DFT results

Hf₃WSe₈ (P6̄m2), constrained to the WHf₃S₈ lattice; r2SCAN-L; D(E) averaged from about 0.4 eV below to about 0.4 eV above EF: 0.207 states/eV per atom
Hf₂BiNaO₆ (Imm2), uniaxial [001] strain of +2%; vdW-DF3-opt1; ΔE vs. the undeformed cell: 2.877 meV/atom; uniaxial stress (tension positive): 3.640 GPa
perovskite InLaO₃; PET-MAD-S 1.6 (machine-learned potential); volume: 14.0 Å³/atom; vs experiment: volume = 13.97 Å³/atom (295 K, diffraction)
ScInCs₂S₄ (P3̄m1); r2SCAN (remark: without LO-TO splitting); highest Γ-point phonon frequency: 341 cm⁻¹
PdNiVTi₅ (Pmm2), biaxially strained by +4.5% in the (100) plane; HSE06; D(E) averaged from about 0.2 eV below to about 0.2 eV above EF: 0.576 states/eV per atom; ΔE vs. the undeformed cell: 41.63 meV/atom; average in-plane stress (tensile positive): 9.327 GPa
Ag2GaBTe2Se2 (C2); PBEsol+D3; volume: 23.8 Å³/atom
Si₅C (I4̄m2), +2.25% biaxial strain in (001), no Poisson relaxation; N12-SX (remark: doubtful); calculated direct band gap: 0.271 eV
Cd₄SSeTe₂ (R3m); mBEEF; CBM effective mass: 0.11 m_e
MgO; HSE06+BSE; index of refraction at 589 nm (excitons included): 1.853; vs experiment: refractive index = 1.7227 (polycrystal, at 1000 nm, 293 K)
ZnCuAu (P3m1); HSE06; D(E) averaged from about 0.2 eV below to about 0.2 eV above EF: 0.243 states/eV per atom; average band velocity magnitude at EF: 12.78 10⁵ m/s
cubic perovskite BaSiO3 (Pm-3m); LDA (remark: without LO-TO splitting); highest Γ-point phonon frequency: 528 cm⁻¹
Hf₃Si₄C₇ (R3m), constrained to the Ti₃Si₄C₇ lattice; HSE12s+SOC; calculated energy band gap: 1.27 eV
RbLiTe (F4̄3m); LDA; volume: 36.6 Å³/atom
Ta₂NbHfGe₂ (Cmcm); GAM; calculated energy band gap: 0.00 eV
half-Heusler ZrNiGe (F-43m), -1.5% biaxial strain in the (001) plane; SG4 (remark: without LO-TO splitting); highest Γ-point phonon frequency: 265 cm⁻¹
Ga₃AlO₆ (Pc); PBEsol; volume: 9.2 Å³/atom